Computed values

DFT-PBE gives Pb4SSe2Te (R3m) (-1% biaxial strain in the (0001) plane) a lattice strain Δd/d0 of the (0001) planes of 1.014 %.
DFT-PBE gives monoclinic TiO (remark: doubtful: it includes the strain energy of another functional's geometry) a formation energy per atom of -2.65 eV atom⁻¹. In the lab, it shows a formation enthalpy of -542.7 kJ/mol (monoclinic, 298 K).
SevenNet-l3i5+D3(BJ) (machine-learned potential) predicts that Be2ScN2Cl (P-6m2) has a c44 of 47.45 GPa, a ν_VRH of 0.305, a longitudinal wave velocity of the polycrystalline aggregate of 8.983 km/s, a polycrystalline shear wave velocity of 4.758 km/s and a Debye temperature from elastic constants of 732.0 K.
DFT-PBE gives Ag6InSn (#123) ((001) in-plane biaxial strain of +1.5%) an atomic volume of 19.3 Å^3/atom.
EAM (force field) gives Fe3Co2Ni2 (Cm) (+3% biaxial strain in the (010) plane) an atomic volume of 11.8 Å^3/atom.
PET-OMAD-S (machine-learned potential) predicts that Si3GeSn2 (#44) has an atomic volume of 24.7 Å^3/atom.
r2SCAN+D3(BJ) gives Ca2TiSiO6 (Fm-3m) (+4.5% biaxial strain in the (001) plane) (remark: doubtful) a directionally averaged hole effective mass (harmonic mean) of 1.140 mₑ.
DFT-r2SCAN gives PtSn4-type IrSn4 ((001) in-plane biaxial strain of +1.5%) a distance from iridium to the furthest atom in its first coordination sphere of 2.783 angstrom and a lattice strain Δd/d0 of the (001) planes of -1.057 %.
DFT-PBE gives Mg3PAs (Cmme) (-3% biaxial strain in the (100) plane) a distance from arsenic to the furthest atom in its first coordination sphere of 2.664 angstrom and a lattice strain Δd/d0 of the (100) planes of 1.799 %.
HSE03 predicts that a sheet of WSn3S7Se (remark: doubtful: this k-mesh is coarse for a metal) has a work function Φ of 5.73 eV.
DFT-HSE06 predicts that CuInS2 (#194) has a calculated band gap of 2.08 eV. Measurements on CuInS2 (chalcopyrite, I-42d) find a band gap of 1.5 eV (298 K).
PBE0 predicts that HfSn3O8 (Pm) has a calculated minimum direct energy gap of 4.705 eV.
B3LYP predicts that AgCu3O2 (R-3m) (at 4 GPa) has a calculated band gap of 2.27 eV.
PET-MAD-S 1.6+D3(BJ) (machine-learned potential) gives AlB3N4 (#44) an atomic volume of 10.2 Å^3/atom.
MACE-MPA-0 (machine-learned potential) gives CuZn4O5 (#160) a Hill-averaged shear modulus GH of 33.06 GPa, a Young's modulus E in the Hill approximation of 91.20 GPa, a c11 of 190.0 GPa, a c12 of 104.7 GPa, a c13 of 85.83 GPa and a c33 of 200.4 GPa.
SevenNet-0 (machine-learned potential) gives AgCuO (Cmcm) (remark: doubtful: it relaxed to a cell whose proportions differ from the given one's by over 8%) an atomic volume of 14.7 Å^3/atom.
PET-OMat-S (machine-learned potential) predicts that CsLaZr2Se6 (#187) has a formation energy per atom of -1.31 eV atom⁻¹.
PET-OMat-S (machine-learned potential) gives tetragonal perovskite BaTiO3 (remark: without LO-TO splitting) a highest-frequency Γ mode without LO–TO splitting of 576 cm⁻¹. In experiments on it, the highest zone-centre phonon is 515 cm⁻¹ (single crystal, Raman).
DFT-r2SCAN predicts that WNbCSi (#160) has a calculated density of 9.640 g/cm³, an average nearest-neighbor distance of 2.270 angstrom, a unit cell dimension a of 3.129 angstrom, a lattice parameter c of 19.31 angstrom and a ⟨d⟩ from the Nb site to its 3 NNs of 2.179 angstrom.
DFT-PBEsol predicts that Te2SiO6 (#14) has a ⟨d⟩ from the Si site to its 6 NNs of 1.793 angstrom.
DFT-r2SCAN gives Cd2HfO4 (#55) a B0 of 140 GPa.
SevenNet-0 (machine-learned potential) gives Y-123 (YBa2Cu3O7) ((010) in-plane biaxial strain of -4.5%) a strain energy Es of 31.32 meV atom⁻¹ and a half-trace of the in-plane stress tensor (compression negative) of -8.812 GPa.
DFT-PBEsol predicts that ScZnAlO4 (R3m) (-2% biaxial strain in the (0001) plane) has a unit cell dimension a of 3.150 angstrom, a lattice parameter c of 25.66 angstrom, a calculated density of 4.549 g/cm³, an average nearest-neighbor distance of 1.915 angstrom, a minimum distance from Al to its nearest neighbors of 1.819 angstrom and a distance from aluminum to the furthest atom in its first coordination sphere of 1.899 angstrom.
PET-OMat-S (machine-learned potential) gives SnSiO4 (C2) (+1% uniaxial strain along [100]) a strain energy Es of 0.197 meV atom⁻¹ and an axial stress under uniaxial loading (tensile positive) of 0.338 GPa.
DFT-PBE gives a sheet of NbW2S5Se a unit cell dimension a of 3.273 angstrom, a b of 17.02 angstrom, an average nearest-neighbor distance of 2.436 angstrom, a vertical distance between the top and bottom atoms of 3.294 angstrom, a minimum distance from S to its nearest neighbors of 2.411 angstrom and a distance from sulfur to the furthest atom in its first coordination sphere of 2.484 angstrom.
DFT-PBE predicts that La3Fe2Ga7 (#65) has a net magnetization of 0.00 μB/atom.
rSCAN predicts that ordered AlP0.5As0.5 (#160) has an effective mass of electrons of 0.32 mₑ.
DFT-PBEsol predicts that VAl (#187) has a DOS near EF (about ±0.2 eV) of 0.698 states/eV per atom and a mean Fermi velocity ⟨vF⟩ of 3.611 10⁵ m/s.
PET-OMat-S (machine-learned potential) predicts that AgSbS2 (#47) (remark: without LO-TO splitting) has a highest-frequency Γ mode without LO–TO splitting of 254 cm⁻¹.
PET-OMat-S (machine-learned potential) predicts that PtPdNi2 (#119) has a c44 of 86.71 GPa, a ν_VRH of 0.348, a longitudinal wave velocity of the polycrystalline aggregate of 4.641 km/s, a polycrystalline shear wave velocity of 2.241 km/s and a Debye temperature from elastic constants of 316.8 K.
DFT-PBE predicts that RhCu3 (#166) (fixed NiCu3 cell) has an average nearest-neighbor distance of 2.498 angstrom and a ⟨d⟩ from the Rh site to its 12 NNs of 2.568 angstrom.
HSE06@PBE predicts that ordered Cd0.5Zn0.5WO4 (#3) ((010) in-plane biaxial strain of -1.5%) has a calculated minimum direct energy gap of 4.776 eV.